{"compound": "Cu2GdNaF8", "space_group": "I422", "method": "PBE+U", "V/N [Å³/atom]": 13}
{"compound": "In2SbAs", "space_group": "P-4m2", "method": "PBEsol", "V/N [Å³/atom]": 31}
{"compound": "tetragonal ZrO2", "method": "SevenNet-0+D3(BJ) (machine-learned potential)", "V/N [Å³/atom]": 11, "experimental value": "volume 11.13 Å³/atom (diffraction)"}
{"compound": "hexagonal La2O2S", "system": "-2.4% uniaxial strain along [0001]", "method": "PBEsol", "V/N [Å³/atom]": 19, "experimental value": "unstrained La2O2S (P-3m1): volume 19.70 Å³/atom (diffraction)"}
{"compound": "ZnHgSSe", "space_group": "R3m", "system": "-2.4% uniaxial strain along [0001]", "method": "Stillinger-Weber (force field)", "V/N [Å³/atom]": 24}
{"compound": "MoCo2", "space_group": "Fd-3m", "method": "PBEsol", "V/N [Å³/atom]": 12}
{"compound": "Ti2CN", "space_group": "P4/mmm", "system": "at 2 GPa", "method": "LAK", "V/N [Å³/atom]": 10}
{"compound": "ScZnAlC2", "space_group": "P-4m2", "method": "PET-OMat-S (machine-learned potential)", "V/N [Å³/atom]": 14}
{"compound": "CdMg2SbCl3", "space_group": "P4/mmm", "method": "PBE", "V/N [Å³/atom]": 25}
{"compound": "10H-ZnS", "space_group": "P63mc", "system": "at 4.5 GPa", "method": "Stillinger-Weber (force field)", "V/N [Å³/atom]": 19, "experimental value": "ZnS (10-layer polytype, P63mc) at ambient pressure: volume 19.76 Å³/atom (diffraction)"}
{"compound": "CdCaO2", "space_group": "P4/mmm", "system": "+3.6% biaxial strain in the (001) plane", "method": "LAK", "remark": "doubtful", "V/N [Å³/atom]": 15}
{"compound": "MoH", "space_group": "P42/mmc", "method": "PBEsol", "V/N [Å³/atom]": 9}
{"compound": "Zn7S4Se3", "space_group": "R3m", "system": "R3m order with 43% unlike pairs", "method": "PET-MAD-S 1.6 (machine-learned potential)", "V/N [Å³/atom]": 21}
{"compound": "MoHfN2", "space_group": "P-3m1", "system": "+1.5% biaxial strain in the (0001) plane", "method": "PBE", "V/N [Å³/atom]": 11}
{"compound": "ZnCdSSe", "space_group": "P3m1", "method": "MACE-MPA-0 (machine-learned potential)", "V/N [Å³/atom]": 25}
{"compound": "AlGaSb2", "space_group": "R3m", "method": "PBEsol", "V/N [Å³/atom]": 29}